DFT results

r²SCAN gives Ni6IrZn3Ga2 [P-3m1] a V/N of 12.0 Å3/atom.
r²SCAN predicts that TlHf21Sb13N15 [R3] has a V/N of 19.8 Å3/atom.
Experimentally, Fe3Ge (P63/mmc) has a volume of 12.21 Å³/atom (diffraction). r²SCAN predicts that D03 Fe3Ge has a V/N of 11.9 Å3/atom.
LDA predicts that Sc6Nb3C8 [P-31m] has a V/N of 12.2 Å3/atom.
Experimentally, BN (F-43m) has a volume of 5.91 Å³/atom (diffraction). HSEsol gives wurtzite BN a V/N of 5.8 Å3/atom.
r²SCAN predicts that Pd12Cu3Sb4 [P6_3/m] has a V/N of 15.7 Å3/atom.
r²SCAN predicts that BeZnSi2As4 [P-42c] has a V/N of 20.1 Å3/atom.
r²SCAN predicts that Zr3Ir4Si4 [Immm] has a V/N of 15.8 Å3/atom.
r²SCAN gives PbAs2O6 [P-31m] a V/N of 12.8 Å3/atom.
optB86b-vdW gives ordered In0.5Ga0.5Te [P-6m2] a V/N of 33.2 Å3/atom.
r²SCAN predicts that CdP2H [C222_1] has a V/N of 20.5 Å3/atom.
r²SCAN predicts that Nb9C8 [P63/mcm] has a V/N of 11.9 Å3/atom.
r²SCAN gives Nb3CuC2S2 [P3m1] a V/N of 13.5 Å3/atom.
HSE06+D3 gives C12As4N12BrF31 [P1] a V/N of 14.1 Å3/atom.
r²SCAN gives Cr3Nb9S16 [P-6] a V/N of 19.3 Å3/atom.
r²SCAN predicts that Ti3Al5 [C2/m] has a V/N of 15.8 Å3/atom.
HSE06 gives Cu2ZnGeTeS3 [Cm] a V/N of 20.8 Å3/atom.
HSE06 predicts that Mg5Zn2O7 [C2/m] has a V/N of 9.4 Å3/atom.
r²SCAN gives TiCoP [Pnma] a V/N of 12.0 Å3/atom.
As measured, ScAl3C3 (P63/mmc) has a volume of 11.68 Å³/atom (diffraction). r²SCAN predicts that ScAl3C3 [R3m] has a V/N of 11.7 Å3/atom.
r²SCAN+rVV10 predicts that RbScTe2O8 [P2/c] has a V/N of 13.7 Å3/atom.
r²SCAN gives BeGaAlGeN4 [Pc] a V/N of 10.0 Å3/atom.
r²SCAN+rVV10 gives Sc4As3Te [Pm-3m] a V/N of 21.5 Å3/atom.
r²SCAN predicts that LiRuTeO6 [P-31c] has a V/N of 11.7 Å3/atom.
r²SCAN+rVV10 predicts that AcCuTeS [P2_1/c] has a V/N of 25.0 Å3/atom.
r²SCAN predicts that Fe14Ni5Ge10 [Amm2] has a V/N of 12.5 Å3/atom.
r²SCAN predicts that Y3Bi2Cu4O6 [P-3m1] has a V/N of 17.2 Å3/atom.
Experiment gives Fe3Pt (Pm-3m) a volume of 12.97 Å³/atom (diffraction). r²SCAN predicts that Fe3Pt [Pm-3n] has a V/N of 13.2 Å3/atom.
r²SCAN gives Y2PtGe6 [Cmce] a V/N of 19.8 Å3/atom.
r²SCAN+rVV10 predicts that LiMg2AgAs2 [I-42d] has a V/N of 19.8 Å3/atom.
r²SCAN+rVV10 predicts that AgIrTe4 [P2/m] has a V/N of 26.4 Å3/atom.
HSEsol predicts that Mg13ZnGe14Sb27P [P1] has a V/N of 30.0 Å3/atom.